compound, space group, theory, remark, ΔEf [eV per atom], observed
tetragonal Pb₄SnS₃Se₂, I4mm, PBEsol+SOC, doubtful: it includes the strain energy of another functional's geometry, -0.5, -
β-cristobalite SiO₂, I4̄2d, TM, -, -2.8, "SiO2 (P3121): formation enthalpy = -910.9 kJ/mol (298 K, Kubaschewski thermochemical tables)"
ScBiO3, C2/m, DFT (LDA), -, -2.6, -
rhombohedral Ir₄Sb₄TeSe₃, R3, vdW-DF3-opt1, doubtful: it includes the strain energy of another functional's geometry, -0.4, -
tetragonal Ba₂RuN₂, I4/mmm, DFT-PBEsol, -, -0.4, -
rhombohedral La₂SeF₂Cl₂, R3̄m, PET-MAD-S 1.6+D3(BJ) (machine-learned potential), -, -3.4, -
Zn2SnO4, I-42m, DFT-r2SCAN, -, -1.5, -
orthorhombic V₄N, Cmmm, MS-PBEl, -, -0.5, -
rhombohedral Ba₃MoO₆, R3̄, DFT-r2SCAN, -, -2.8, -
tetragonal Ru₂Ni₂GeSi, P4mm, LAK, doubtful: it includes the strain energy of another functional's geometry, -0.3, -
orthorhombic AuAg, Pmmn, DFT (LDA), -, 0.0, "Ag0.5Au0.5 (alloy, Fm-3m): formation enthalpy = -0.0412 eV/atom (solid solution)"
cubic TiTaW₂, F4̄3m, RPA@r2SCAN, -, 0.0, -